Simulation summary

monoclinic Al13O20 [C2/m] was studied in DFT-r2SCAN, where its cell volume per atom equals 9.6 A^3/atom.
Within DFT-r2SCAN, Mg3InTe4 [Pm-3m] is found to have a cell volume per atom of 27.5 A^3/atom.
rhombohedral TiNbO3 [R-3] was studied in r²SCAN+U, where its cell volume per atom equals 11.0 A^3/atom.
Within r²SCAN+rVV10, monoclinic ZnTcO3F3 [P21] is found to have a cell volume per atom of 12.3 A^3/atom.
Within DFT-r2SCAN, orthorhombic Nb3Co3CuInSn2 [Imm2] is found to have a cell volume per atom of 16.3 A^3/atom.
Within DFT (LDA), pyrite-type CdS2 is found to have a cell volume per atom of 20.0 A^3/atom.
La2Si2O7 [P21/c] was studied in DFT-HSE06, where its cell volume per atom equals 13.1 A^3/atom. In experiments on La2Si2O7 (P-1), the volume is 13.17 Å³/atom (diffraction).
tetragonal Ta3Te2 [I4/mmm] was studied in r²SCAN+rVV10, where its cell volume per atom equals 22.3 A^3/atom.
Within r²SCAN+rVV10, trigonal Li3Ba2AgTe4 [P-3m1] is found to have a cell volume per atom of 30.9 A^3/atom.
Within DFT-r2SCAN, orthorhombic Hf2Ru5Ga2 [Cmcm] is found to have a cell volume per atom of 15.0 A^3/atom.
Within DFT-r2SCAN, rhombohedral Sc3ZrC2 [R-3m] is found to have a cell volume per atom of 17.5 A^3/atom.
orthorhombic Ba3ScBi3 [Cmce] was studied in r²SCAN+rVV10, where its cell volume per atom equals 42.2 A^3/atom.
Within DFT-r2SCAN, tetragonal MgInGaS4 [P4122] is found to have a cell volume per atom of 20.5 A^3/atom.
rhombohedral Pd5Pt3SiAs15 [R3] was studied in DFT-r2SCAN, where its cell volume per atom equals 18.1 A^3/atom.
Within DFT-r2SCAN, rhombohedral La3SbN [R-3m] is found to have a cell volume per atom of 26.3 A^3/atom.
Within DFT-r2SCAN, Ti4Ir2Au2Zn [I4/mmm] is found to have a cell volume per atom of 15.7 A^3/atom.